{"formula": "Gd3CuO6", "sg": "P-1", "xc": "r2SCAN+U", "volume [Å³ per atom]": 13.4}
{"formula": "diiron trioxide", "sg": "Pmma", "case": "transition: Néel", "xc": "r2SCAN+U linear response", "remark": "probably too high", "magnon bandwidth by linear response [meV]": 174, "magnon speed by linear response [km/s]": 27.6}
{"formula": "GaGeBi2", "sg": "P3", "xc": "r2SCAN+rVV10", "remark": "the magnetic order is undecided", "magnetic moment [μB per atom]": 0.01}
{"formula": "trihafnium tetranitride", "sg": "Cmcm", "experimental value": "Hf3N4 (I-43d): volume 10.75 Å³/atom (diffraction)", "xc": "r2SCAN", "volume [Å³ per atom]": 11.9}
{"formula": "Mn5O8", "sg": "R-3", "xc": "r2SCAN+U", "formation energy [eV per atom]": -1.95}
{"formula": "Mn2VI6", "sg": "Pnnm", "xc": "HSE06", "calculated least direct gap [eV]": 3.16, "density [g/cm³]": 5.08, "energy above competing phases [meV/atom]": 85}
{"formula": "ZnCrN2", "sg": "Pna21", "xc": "r2SCAN", "volume [Å³ per atom]": 11.2}
{"formula": "Lu7ZrFe8C8", "sg": "P-4m2", "xc": "r2SCAN", "formation energy [eV per atom]": -0.32}